DFT results

## ordered Ge$_{1.5}$Si$_{1.5}$N$_4$ (space group Cc)
DFT (PBEsol) results
electron effective mass: 0.38 m0

## Na$_4$FeF$_7$ (space group F$\bar{4}$3m)
PBE+U results
net spin moment: 0.42 Bohr magnetons per atom

## ordered Ga$_{1.5}$Al$_{0.5}$O$_3$ (space group Cm), shear strain of +3% between the [100] and [010] directions
HSE06@PBE results
calculated minimum direct band gap: 4.186 eV
measured: Ga1.5Al0.5O3 (alloy, monoclinic beta, C2/m): band gap = 5.15 eV (film, XPS energy loss onset)

## B2 ZrRu, 20 GPa
DFT (PBEsol) results
unit cell dimension a: 3.142 Å
density: 10.29 g/cm^3
mean nearest-neighbour distance: 2.721 Å
minimum distance from Ru to its nearest neighbors: 2.721 Å
distance from ruthenium to the furthest atom in its first coordination sphere: 2.721 Å
volume strain ε$_V$: -8.126 %
measured: ZrRu (CsCl type, Pm-3m) at ambient pressure: a = 3.25 Å

## ReWS$_3$Se (space group P3m1)
PBE+D3(BJ) results
remark: doubtful
spin polarization near E$_F$: -13.86 %

## GeSe, isolated sheet
DFT (PBEsol) results
ionization potential: 4.31 eV

## NbSe2F (space group P212121)
DFT (PBE) results
calculated minimum direct band gap: 0.541 eV

## B2 W$_{0.5}$Mo$_{0.5}$, 6 GPa
revPBE results
N(E) within ~0.2 eV of E$_F$: 0.503 states/eV per atom
Fermi velocity averaged over the Fermi surface: 6.542 10⁵ m/s

## NaCl-type InP
PET-OMAD-S (machine-learned potential) results
modulus of rigidity (Hill average): 37.85 GPa
isotropic Young's modulus in the Voigt–Reuss–Hill (VRH) scheme: 98.12 GPa
energy relative to zinc blende: 182.9 meV atom⁻¹
measured: InP (F-43m): shear modulus = 34 GPa, Young's modulus = 89 GPa

## ZrTaTi$_2$Si$_4$ (space group Cmmm)
DFT (PBE) results
remark: doubtful: it includes the strain energy of another functional's geometry
configurational energy (Pmmm ordering taken as zero): -5.879 meV atom⁻¹

## MgAl3B8 (space group Pmmm), +1.2% biaxial strain in the (001) plane
DFT (PBEsol) results
distance from boron to the furthest atom in its first coordination sphere: 1.780 Å
strain along the (001) plane normal: -0.129 %

## Mn (space group Fm$\bar{3}$m)
AM05 results
remark: doubtful
V/N: 10.3 A^3/atom
measured: Mn (I-43m): volume = 12.21 Å³/atom (298 K, diffraction)

## HfTiO4 (space group Pc)
WC results
remark: doubtful: it includes the strain energy of another functional's geometry
formation energy from the elements: -3.32 eV/atom
measured: HfTiO4 (orthorhombic alpha-PbO2 type, disordered, Pbcn): formation enthalpy = -2034 kJ/mol, or -3.513 eV/atom (powder, 298 K, oxide-melt solution calorimetry with tabulated oxide enthalpies)

## MgO (space group Fm$\bar{3}$m)
SCAN results
calculated E$_{gap}$: 5.69 eV
measured: band gap = 7.8 eV (direct)

## CdSiAs$_2$ (space group P3m1), 3 GPa
PBE+D3(BJ) results
N(E) within ~0.2 eV of E$_F$: 0.351 states/eV per atom
Fermi velocity averaged over the Fermi surface: 4.379 10⁵ m/s

## Cd$_3$S$_2$Se (space group P3m1)
DFT-LDA results
formation energy from the elements: -0.63 eV/atom

## Ga$_6$P$_3$As$_2$Sb (space group Cm), biaxially strained by -1% in the (010) plane
BLYP+D3 results
strain energy E$_s$: 1.972 meV atom⁻¹
average in-plane stress (tensile positive): -1.402 GPa

## Pb2InTaO6 (space group Pmm2)
rev-vdW-DF2 results
remark: doubtful
reciprocal of the direction-averaged inverse hole effective mass: 0.729 m0

## Ca$_2$In$_2$O$_5$ (space group Ima2), biaxially strained by -0.5% in the (001) plane
DFT (PBE) results
unit cell dimension a: 15.15 Å
lattice parameter b: 5.903 Å
cell length c: 5.844 Å
density: 4.953 g/cm^3
mean nearest-neighbour distance: 2.141 Å
minimum distance from In to its nearest neighbors: 2.050 Å

## Pt2TaSi (space group Pmc21)
DFT (PBE) results
N(E) within ~0.2 eV of E$_F$: 0.490 states/eV per atom

## CsCl-type SiCo
DFT (r2SCAN) results
remark: doubtful: the cell is unstable against strain in DFT
compression modulus: 217 GPa
measured: SiCo (P213): bulk modulus = 207 GPa

## Cd$_2$SbBr (space group P3m1), 2 GPa
DFT-LDA results
V/N: 26.6 A^3/atom

## ReTe$_2$ (space group Pa$\bar{3}$), biaxially strained by -1.6% in the (110) plane
CHGNet 0.3.0 (machine-learned potential) results
V/N: 23.2 A^3/atom

## Cs$_2$SnGeBr$_6$ (space group P4/m), biaxially strained by +1.6% in the (100) plane
DFT (PBE) results
reciprocal of the direction-averaged inverse hole effective mass: 0.049 m0

## SiSe2 (space group P3121)
DFT (PBE) results
formation energy from the elements: -0.30 eV/atom
measured: SiSe2 (Ibam): formation enthalpy = -180 kJ/mol (298 K, thermochemical tables)

## AlPb$_2$TaO$_6$ (space group Pmm2)
DFT (PBE) results
V/N: 12.6 A^3/atom

## InAlSb2 (space group P3m1), P3m1 order with 17% unlike pairs
PET-MAD-S 1.6 (machine-learned potential) results
V/N: 32.2 A^3/atom

## zinc-blende CdSe (space group F-43m), -1% biaxial strain in the (001) plane
DFT (PBEsol) results
V/N: 28.1 A^3/atom
measured: unstrained CdSe (P63mc): volume = 28.05 Å³/atom (diffraction)

## SnSe (space group F$\bar{4}$3m)
DFT-LDA results
remark: doubtful: it includes the strain energy of another functional's geometry
total energy with respect to the Pnma structure: 355.7 meV atom⁻¹

## WTi3Si3Ge (space group Pm), +2.4% biaxial strain in the (001) plane
DFT (r2SCAN) results
unit cell dimension a: 5.010 Å
lattice parameter b: 3.090 Å
cell length c: 7.972 Å
density: 6.515 g/cm^3
mean nearest-neighbour distance: 2.608 Å
minimum distance from Si to its nearest neighbors: 2.578 Å

## Hf2WVO8 (space group Cmmm), +2% biaxial strain in the (100) plane
DFT-LDA results
N(E) within ~0.4 eV of E$_F$: 0.518 states/eV per atom
spin polarization near E$_F$: 47.45 %
largest atomic spin magnetic moment: 2.295 μ_B

## Gd2Ru4In17 (space group I-42m)
PBE+U results
largest atomic spin magnetic moment: 6.960 μ_B